DFT results

- c-zirconia: PBE lattice constant a 5.118 Å, density 6.104 g/cm³, mean distance to the nearest neighbour 2.216 Å; vs experiment: a = 5.08 Å (fluorite), density = 5.9 g/cm³ (cubic, stabilised with CaO)
- Pt2Al3 (space group P-3m1, trigonal), under an applied pressure of 15 GPa: r2SCAN lattice constant a 4.101 Å, lattice constant c 5.074 Å, density 10.59 g/cm³, mean distance to the nearest neighbour 2.449 Å, shortest distance from Al to its first shell of neighbours 2.433 Å, longest distance from Al to its first shell of neighbours 2.973 Å; vs experiment: Pt2Al3 (hexagonal, P-3m1) at ambient pressure: a = 4.209 Å; Pt2Al3 (phase not stated) at ambient pressure: density = 9.862 g/cm³ (phase stable below 1794 K, X-ray)
- La4B2N5 (space group C2/m, monoclinic), -0.8% uniaxial strain parallel to [100]: PBEsol lattice constant a 12.44 Å, lattice constant b 3.654 Å, lattice constant c 9.076 Å, density 6.729 g/cm³, mean distance to the nearest neighbour 1.933 Å, shortest distance from La to its first shell of neighbours 2.444 Å
- LaRu2Ge2 (space group I4/mmm, tetragonal): PBEsol lattice constant a 4.270 Å, lattice constant c 10.05 Å, density 8.813 g/cm³, mean distance to the nearest neighbour 2.603 Å, shortest distance from La to its first shell of neighbours 3.297 Å, longest distance from La to its first shell of neighbours 3.673 Å; vs experiment: a = 4.314, c = 10.129 Å (polycrystal, X-ray diffraction)
- Ba4PbTi5O15 (space group P4/mmm, tetragonal), (001)-plane biaxial strain: +2.25%: PBE lattice constant a 4.101 Å, lattice constant c 19.73 Å, density 6.187 g/cm³, mean distance to the nearest neighbour 2.175 Å, shortest distance from Ba to its first shell of neighbours 2.852 Å, longest distance from Ba to its first shell of neighbours 2.900 Å
- CaZrAg2Pb2 (space group P-62m): PBE lattice constant a 7.352 Å, lattice constant c 9.359 Å, density 8.658 g/cm³, mean distance to the nearest neighbour 2.963 Å, shortest distance from Pb to its first shell of neighbours 2.863 Å, longest distance from Pb to its first shell of neighbours 3.290 Å
- spinel cadmium indate: PBE lattice constant a 9.332 Å, density 6.638 g/cm³, mean distance to the nearest neighbour 2.219 Å, shortest distance from Cd to its first shell of neighbours 2.234 Å, longest distance from Cd to its first shell of neighbours 2.234 Å; vs experiment: a = 9.115 Å (spinel), density = 6.92 g/cm³ (spinel, powder)
- Y6NiI10 (space group P-1, triclinic), +0.75% uniaxial strain parallel to [001]: PBEsol lattice constant a 7.486 Å, lattice constant b 9.412 Å, lattice constant c 9.508 Å, density 5.112 g/cm³, mean distance to the nearest neighbour 2.891 Å, shortest distance from Y to its first shell of neighbours 2.626 Å; vs experiment: Y6NiI10 (P-1): a = 7.57 Å (single crystal, 293 K, single-crystal X-ray diffraction, on the paper's own axes)
- magnetite (Fe3O4) (space group Fd-3m): PBEsol lattice constant a 8.307 Å, density 5.365 g/cm³, mean distance to the nearest neighbour 1.916 Å; vs experiment: a = 8.394 Å (magnetite, inverse spinel, Fe:O ratio 0.750), density = 5.18 g/cm³ (298 K)
- SrPbP (space group P-6m2): PBE lattice constant a 4.882 Å, lattice constant c 4.347 Å, density 6.028 g/cm³, mean distance to the nearest neighbour 3.066 Å
- ordered CoGe0.25Si0.75 (space group R3, rhombohedral): PBEsol lattice constant a 6.256 Å, lattice constant c 7.712 Å, density 7.483 g/cm³, mean distance to the nearest neighbour 2.313 Å, shortest distance from Si to its first shell of neighbours 2.302 Å, longest distance from Si to its first shell of neighbours 2.766 Å
- WMo3 (space group Cmmm), -3% uniaxial strain along [010]: PBEsol lattice constant a 3.168 Å, lattice constant b 4.304 Å, lattice constant c 8.977 Å, density 12.80 g/cm³, mean distance to the nearest neighbour 2.672 Å, shortest distance from W to its first shell of neighbours 2.672 Å
- HfSn3Se8 (space group Cmmm, orthorhombic), under an applied pressure of 0.5 GPa: PBEsol lattice constant a 10.32 Å, lattice constant b 11.20 Å, lattice constant c 5.189 Å, density 6.457 g/cm³, mean distance to the nearest neighbour 2.781 Å, shortest distance from Se to its first shell of neighbours 2.611 Å
- Cu (copper), under an applied pressure of 5 GPa: PBEsol lattice constant a 3.533 Å, density 9.572 g/cm³, mean distance to the nearest neighbour 2.498 Å, shortest distance from Cu to its first shell of neighbours 2.498 Å, longest distance from Cu to its first shell of neighbours 2.498 Å, change in volume -2.767 %; vs experiment: Cu (ccp, Fm-3m) at ambient pressure: a = 3.615 Å; Cu (fcc, Fm-3m) at ambient pressure: density = 8.933 g/cm³ (293 K, X-ray)
- GaBNP (space group P3m1, trigonal), under an applied pressure of 4 GPa: r2SCAN+rVV10 lattice constant a 2.556 Å, lattice constant c 8.691 Å, density 4.237 g/cm³, mean distance to the nearest neighbour 2.016 Å, shortest distance from Ga to its first shell of neighbours 2.556 Å, longest distance from Ga to its first shell of neighbours 2.734 Å
- ordered In0.5Ga0.5Sb (space group C222, orthorhombic): r2SCAN lattice constant a 3.161 Å, lattice constant b 8.023 Å, lattice constant c 8.066 Å, density 6.949 g/cm³, mean distance to the nearest neighbour 2.904 Å, shortest distance from Ga to another atom 2.854 Å
- ordered In0.5Ga0.5P (space group Cm, monoclinic), under an applied pressure of 1 GPa: PBEsol lattice constant a 6.885 Å, lattice constant b 11.96 Å, lattice constant c 6.872 Å, density 4.590 g/cm³, mean distance to the nearest neighbour 2.389 Å, shortest distance from Ga to its first shell of neighbours 2.326 Å
- ordered Mg0.375Zn0.625O (space group Pm, monoclinic): LDA lattice constant a 7.555 Å, lattice constant b 3.224 Å, lattice constant c 7.555 Å, density 4.781 g/cm³, mean distance to the nearest neighbour 1.948 Å, β of the conventional cell 94.97 °
- GeSi2C2 (space group R3m, rhombohedral): PBEsol lattice constant a 3.206 Å, lattice constant c 41.68 Å, density 4.103 g/cm³, mean distance to the nearest neighbour 1.960 Å
- CuInSn (space group I4mm, tetragonal): rev-vdW-DF2 lattice constant a 3.200 Å, lattice constant c 12.32 Å, density 7.816 g/cm³, mean distance to the nearest neighbour 2.863 Å
- Ba3Fe2MoO9 (space group P63/mmc, hexagonal): PBE+U lattice constant a 5.790 Å, lattice constant c 14.25 Å
- cubic Ba2BiTaO6 (space group Fm-3m): PBE lattice constant a 8.678 Å, density 7.730 g/cm³, mean distance to the nearest neighbour 2.250 Å, shortest distance from Ta to its first shell of neighbours 2.003 Å, longest distance from Ta to its first shell of neighbours 2.003 Å
- WMo3S5Se3 (space group Pm, monoclinic): PBE+D3(BJ) lattice constant a 5.534 Å, lattice constant b 3.198 Å, lattice constant c 12.41 Å, density 6.570 g/cm³, mean distance to the nearest neighbour 2.431 Å, β of the conventional cell 90.44 °
- LaMn6Ge4P2 (space group Cmcm, orthorhombic): PBE lattice constant a 8.218 Å, lattice constant b 17.88 Å, lattice constant c 5.161 Å